Computed values

tetragonal Fe2 Ge2 Yb1 (space group I4/mmm), ferromagnetic order by r2SCAN-L (remark: 4f levels left out) -> theoretical E$_{gap}$ 0.00 eV [experiment: Fe2 Ge2 Yb1 (I4/mmm): band gap 0 eV (a metal, no gap)]
monoclinic yttrium dicarbide (space group C2/m) by HSE06 -> theoretical E$_{gap}$ 0.00 eV [experiment: YC2 (I4/mmm): band gap 0 eV (a metal, no gap)]
hexagonal cobalt mononitride (space group P$\bar{6}$m2) by rSCAN -> theoretical E$_{gap}$ 0.00 eV
trigonal As2 Au2 Ba1 Pb1 (space group P$\bar{3}$m1), constrained to the BaCaAu$_2$As$_2$ lattice by PBEsol -> theoretical E$_{gap}$ 0.00 eV
Cd3SnF2 (space group Cmcm), at 1 GPa by HSE06 -> theoretical E$_{gap}$ 0.00 eV
ZrPt5Co2 (space group I4/mmm), spins alternating (001) planes by HSE06 -> theoretical E$_{gap}$ 0.00 eV
cubic Ag3 Zr1 (space group Pm$\bar{3}$m) by PBEsol -> theoretical E$_{gap}$ 0.00 eV
triclinic H3 Se2 (space group P1), at 1 GPa by HSE06+D3 -> theoretical E$_{gap}$ 3.51 eV
tetragonal Nb4 Pd3 Pt1 Si8 (space group I$\bar{4}$2m) by N12 -> theoretical E$_{gap}$ 0.00 eV
tetragonal ordered Mg$_{0.25}$Cd$_{0.75}$O (space group P$\bar{4}$m2) by HSE06 -> theoretical E$_{gap}$ 1.56 eV
hexagonal Hf2 N5 V3 (space group P$\bar{6}$m2), constrained to the Nb$_2$V$_3$N$_5$ lattice by PBEsol -> theoretical E$_{gap}$ 0.00 eV
rhombohedral Cd2 Hg5 Te7 (space group R$\bar{3}$m), constrained to the Hg$_5$Zn$_2$Te$_7$ lattice by r²SCAN -> theoretical E$_{gap}$ 0.00 eV
tetragonal ordered PbZnSe$_{0.5}$Te$_{1.5}$ (space group P$\bar{4}$m2) by HSE06 -> theoretical E$_{gap}$ 0.58 eV
rhombohedral H1 S2 V1 (space group R3m), +2% axial strain in the [1$\bar{1}$00] direction by r2SCAN-L -> theoretical E$_{gap}$ 1.08 eV
Cr3C2 (space group Cmcm), +1% biaxial strain in the (001) plane by HSE12 -> theoretical E$_{gap}$ 0.00 eV [experiment: unstrained Cr3C2 (Pnma): band gap 0 eV (metallic, no gap)]
Pd8Ga6SnGe (space group R3), +1% biaxial strain in the (0001) plane by WC -> theoretical E$_{gap}$ 0.00 eV